[r²SCAN] FeSe in R-3m: magnetic moment = 0.00 μ_B/atom
[GGA-PBE] Hf2TiVN4 in P2/m: magnetic moment = 0.12 μ_B/atom
[GGA-PBEsol] antiperovskite Cr3PtN, +2.4% biaxial strain in the (111) plane: magnetic moment = 0.27 μ_B/atom
[LDA+U] brunogeierite (GeFe2O4), spins alternating (001) planes: magnetic moment = 0.00 μ_B/atom
[PBE+U] NaLi3Ni4O8 in C2/m: magnetic moment = 0.25 μ_B/atom
[PBE+D3(BJ)] HfVSSe3 in P3m1, +0.5% uniaxial strain along [1-100]: magnetic moment = 0.18 μ_B/atom
[HSE] Sr2CrPbO6 in Fm-3m: magnetic moment = 0.20 μ_B/atom
[DFT-LDA] awaruite (Ni3Fe), +2% biaxial strain in the (001) plane: magnetic moment = 1.15 μ_B/atom [measured: unstrained Ni3Fe (Pm-3m): saturation moment per atom = 1.183 μB (magnetic induction)]
[TPSS] V2STe2 in P-6m2, spins alternating (0001) planes: magnetic moment = 0.24 μ_B/atom
[LAK] HfTiV2O8 in Imm2, +1.6% biaxial strain in the (001) plane: magnetic moment = 0.17 μ_B/atom
[DFT-LDA] TiCrO2Cl2 in Pmm2: magnetic moment = 0.66 μ_B/atom
[PBE+U] GdY2Zn4Sn4 in Immm: magnetic moment = 0.00 μ_B/atom
[GGA-PBEsol] CePtGa3 in I-4m2: magnetic moment = 0.09 μ_B/atom
[SCAN] L10 FeNi in P4/mmm, at 1.5 GPa: magnetic moment = 1.75 μ_B/atom [measured: Fe0.5Ni0.5 (alloy, Fm-3m) at ambient pressure: saturation moment per atom = 1.56 μB (single crystal, 300 K, disordered, volume magnetization)]
[RPBE] MnFe2Ni9 in P-3m1, +4.5% biaxial strain in the (0001) plane: magnetic moment = 1.27 μ_B/atom
[r²SCAN] LiMn2S4 in Fd-3m: magnetic moment = 1.00 μ_B/atom
[PBE+U] Sr3Ti2MnO9 in P63/mmc: magnetic moment = 0.20 μ_B/atom
[PW91] Ni: magnetic moment = 0.62 μ_B/atom [measured: saturation moment per atom = 0.616 μB]
[LAK] Mg4VN4 in P-43m, +2.4% biaxial strain in the (110) plane: magnetic moment = 0.11 μ_B/atom
[PBE+U] ScBi2FeO6 in R3, -2% biaxial strain in the (0001) plane: magnetic moment = 0.50 μ_B/atom
[GGA-PBE] Ni2MnSn in Fm-3m, on the lattice of Ni2MnGa: magnetic moment = 0.93 μ_B/atom [measured: unstrained Ni2MnSn (L21, Fm-3m): saturation moment per atom = 1.05 μB (spontaneous magnetisation at 4.2 or 5 K)]
[PW91] Co3Au3Sn2 in P-6m2, -1.5% biaxial strain in the (0001) plane: magnetic moment = 0.41 μ_B/atom
[GGA-PBE] CoPd in P-3m1: magnetic moment = 1.05 μ_B/atom [measured: CoPd (phase not stated): saturation moment per atom = 1.16 μB]
[GGA-PBEsol] Mn2NiLiSb2 in R3m: magnetic moment = 1.41 μ_B/atom
[GGA-PBEsol] Mn2CoNi in Pmmm: magnetic moment = 0.00 μ_B/atom
[GGA-PBEsol] Mn3SnN in Pm-3m: magnetic moment = 0.51 μ_B/atom [measured: Mn3SnN (perovskite, Pm-3m): saturation moment per atom = 0.396 μB (ferromagnetic, per Mn atom)]
[GGA-PBE] FeNiB2 in Amm2, +1.5% uniaxial strain along [100]: magnetic moment = 0.28 μ_B/atom
[HSE] PVO4 in Cmmm, on the lattice of PNbO4 (remark: doubtful: the k-mesh, or the interpolation on it, may be too coarse): magnetic moment = 0.21 μ_B/atom
[WC] FeNiB in Ima2, +3.6% biaxial strain in the (001) plane: magnetic moment = 0.71 μ_B/atom
[GGA-PBEsol] MnFeCoSn in F-43m: magnetic moment = 1.02 μ_B/atom [measured: saturation moment per atom = 1.025 μB (5 K, SQUID-VSM magnetometry)]
[GGA-PBE] GdNi in Cmcm, -2.4% uniaxial strain along [001]: magnetic moment = 3.62 μ_B/atom [measured: unstrained GdNi (orthorhombic CrB type, Cmcm): saturation moment per atom = 3.6 μB (earlier magnetization measurement)]
[GGA-PBE] CoPd3Bi4 in Cmc21: magnetic moment = 0.00 μ_B/atom